In experiments on ZrN (Fm-3m), the volume is 11.99 Å³/atom (diffraction).
Q: What does DFT (PBEsol) give for ZrN (P63/mmc)?
A: The cell volume per atom is 11.8 Å^3/atom.

Q: What does DFT (PBEsol) give for Ag4OI2 (I4/mmm)?
A: The lowest q = 0 optical phonon frequency ν_opt (minus sign if imaginary) is -40.37 1/cm.

Q: What does PET-MAD-S 1.6 (machine-learned potential) give for Cd3PAs (Cmme)?
A: The modulus of rigidity (Hill average) is 19.96 GPa and the Hill Young's modulus EH is 53.63 GPa.

Q: What does HSE06@PBE give for Mg2ZnO3 (P-3m1) (-2.4% (0001) biaxial strain, out-of-plane dimension fixed)?
A: The calculated smallest direct gap is 5.436 eV.

Measurements on NaBiS2 (alloy, Fm-3m) find a band gap of 1.4 eV (nanostructure, optical absorption).
Task: estimate the HSE06@PBE result for NaBiS2 (R-3m) (-1.6% isotropic strain within the (0001) plane).
Answer: calculated smallest direct gap 2.341 eV

As measured, unstrained SrSnO3 (Pnma) has a band gap of 3.9 eV (powder, 295 K, UV-Vis-NIR reflectance).
Q: What does HSE06 hybrid DFT give for SrSnO3 (Pm-3m) (on the lattice of SrTiO3)?
A: The calculated energy band gap is 4.50 eV.

Task: estimate the DFT (PBE) result for Al2AsP (P-4m2) (+3% uniaxial strain along [001]).
Answer: ΔE vs. the undeformed cell 4.981 meV atom⁻¹ and uniaxial stress (+ tensile, − compressive) 2.476 GPa

Q: What does HSE06@PBE give for Al6TeO12 (R-3)?
A: The calculated energy band gap is 5.26 eV.

In the lab, unstrained GeSe2 (amorphous) shows an optical gap of 2.2 eV (optical absorption).
Q: What does PBE+D3(BJ) give for GeSe2 (Ibam) (same cell size and shape as SiSe2)?
A: The calculated energy band gap is 0.43 eV.

Task: estimate the rSCAN result for Li2Ag4O3 (P-3m1) (external pressure of 6 GPa).
Answer: calculated energy band gap 0.00 eV

Q: What does DFT (PBE) give for ZrSi2O6 (C2)?
A: The CBM effective mass is 0.64 m0.

Q: What does PET-OMAD-S (machine-learned potential) give for TaNb5N6 (Cm)?
A: The modulus of rigidity (Hill average) is 172.8 GPa and the Hill Young's modulus EH is 434.2 GPa.

Q: What does DFT-LDA give for KNaH2S2 (Pm)?
A: The calculated smallest direct gap is 2.562 eV.

Task: estimate the HSE06@PBE result for a 2D form of WMoS4.
Answer: E_vac − E_CBM 3.73 eV

Task: estimate the DFT-LDA result for PtPdNi2Si4 (Pm) (+1.6% isotropic strain within the (001) plane).
Answer: cell volume per atom 13.3 Å^3/atom

Task: estimate the DFT (PBEsol) result for a 2D form of CdBi2Te4.
Answer: E_vac − E_CBM 4.43 eV